DFT results

compound & space group & functional & remark & result & observed \\
\hline
GaNiLa₂I & P6̄m2 & r²SCAN & - & net spin moment 0.00 Bohr magnetons per atom & - \\
AlMn₂Ti₂Li & C2/m & r²SCAN & - & ΔHf -0.05 eV/atom & - \\
IrSrBaH₅ & P4̄m2 & r²SCAN & - & net spin moment 0.00 Bohr magnetons per atom & - \\
AlBi₂S₄Cl & C2/m & HSE06+D3 & - & mean atomic volume 20.9 A^3/atom & - \\
Cr₄Ba₂SiAs₃ & P4mm & GGA-PBE & - & largest local moment 2.51 μ_B; magnetization 0.00 T; spin polarization ratio at the Fermi energy (absolute value) 0.0 %; energy by which FM order is favored over the best competing order -70 meV per magnetic atom & - \\
Fe₂Ba₃O₇ & Cmce & HSE & - & mean atomic volume 14.1 A^3/atom & - \\
SnCuLu & F4̄3m & GGA-PBE & - & mean atomic volume 21.8 A^3/atom & - \\
Mn₄Na₅O₁₀ & P1 & r2SCAN+U & - & largest local moment 3.25 μ_B; magnetization 0.00 T; energy by which FM order is favored over the best competing order -8 meV per magnetic atom & - \\
Nd3Au3Sb4 & I-43d & r2SCAN+rVV10 & 4f levels left out & calculated smallest valence-to-conduction band separation at the same k-point 0.86 eV & - \\
TiHCl₂ & C2/m & r2SCAN+U & - & ΔHf -1.25 eV/atom & - \\
AlGeSe & P3̄m1 & r2SCAN+rVV10 & - & calculated Eg 0.85 eV & - \\
FeLiSiO₄ & Pc & r2SCAN+U & - & calculated smallest valence-to-conduction band separation at the same k-point 3.33 eV & - \\
AuNaTe & R3̄c & r2SCAN+rVV10 & - & ΔHf -0.51 eV/atom & - \\
MoLa₂O₆ & C2/m & r²SCAN & - & net spin moment 0.00 Bohr magnetons per atom & - \\
GaTl₂CsF₆ & P2₁/c & HSE & - & calculated smallest valence-to-conduction band separation at the same k-point 5.75 eV; mass density 5.93 g cm⁻³; E_compound − E_competing phases 18 meV/atom & - \\
NbNi₂LaO₆ & P6₃/m & the learned potential PET-OMATPES, at its own relaxed structure and not DFT's & - & volume V after geometry optimisation with a machine-learned force field 13.31 A^3/atom; formation energy ΔEf with structures relaxed and evaluated by a machine-learned interatomic potential -2.345 eV/atom; energy relative to competing phases from a machine-learning potential at its own optimized geometries 83 meV/atom & - \\
SbF₃ & I4̄3m & r2SCAN+D4 & - & calculated smallest valence-to-conduction band separation at the same k-point 4.79 eV & - \\
FeRb₂Cl₄ & Fmmm & r2SCAN+U+rVV10 & - & ΔHf -1.84 eV/atom & - \\
FeCuS₂ & P2₁/c & r²SCAN & - & largest local moment 3.26 μ_B; magnetization 0.00 T; energy by which FM order is favored over the best competing order -351 meV per magnetic atom & FeCuS2 (chalcopyrite, tetragonal, I-42d): ordered moment = 3.85 μB (for Fe, powder neutron diffraction) \\
O3-NaCrO2 & R-3m & DFT (HSE06) & - & energy gap Eg of the HSE06 starting point for one-shot GW 4.91 eV & - \\
NbKS₂ & P6₃/mmc & DD-r2SCANH with spin-orbit coupling & - & Eg^dir − Eg (DD-r2SCANH) 0.37 eV & - \\
InNaS₂ & R3̄m & an optimally tuned hybrid with spin-orbit coupling & - & calculated Eg 3.27 eV & band gap = 2.3 eV \\
MnTi2Cl6 & P-31m & r2SCAN+U & - & net spin moment 0.00 Bohr magnetons per atom & - \\
MnLi₅O₄ & Aea2 & r²SCAN & - & mean atomic volume 9.6 A^3/atom & - \\
Fe₂AgOF₅ & Pmma & r2SCAN+U & - & mean atomic volume 12.8 A^3/atom & - \\
Mn₂F₅ & P1̄ & r2SCAN+U & - & mass density 3.89 g cm⁻³; E_compound − E_competing phases 21 meV/atom & Mn2F5 (phase not stated): density = 3.93 g/cm³ (powder, X-ray density from the cell, X-ray diffraction) \\
defect pyrochlore TaKO₃ & - & G0W0@r2SCAN & - & calculated difference between the direct and fundamental G0W0 band gaps without excitonic effects 0.36 eV & - \\
Mo₂Tl₃NaO₈ & P3̄m1 & HSE & - & calculated smallest valence-to-conduction band separation at the same k-point 4.59 eV & - \\
GaHgCl₄ & P1̄ & rev-vdW-DF2 & - & calculated Eg 2.45 eV & - \\
PaAgO₃ & I4₁/amd & GGA-PBE & - & mean atomic volume 17.3 A^3/atom & - \\
Zr₂Lu₄O₇N₂ & C2/m & HSE & - & mean atomic volume 12.7 A^3/atom & - \\
BiBaK & F4̄3m & GGA-PBE & - & ΔHf -0.70 eV/atom & - \\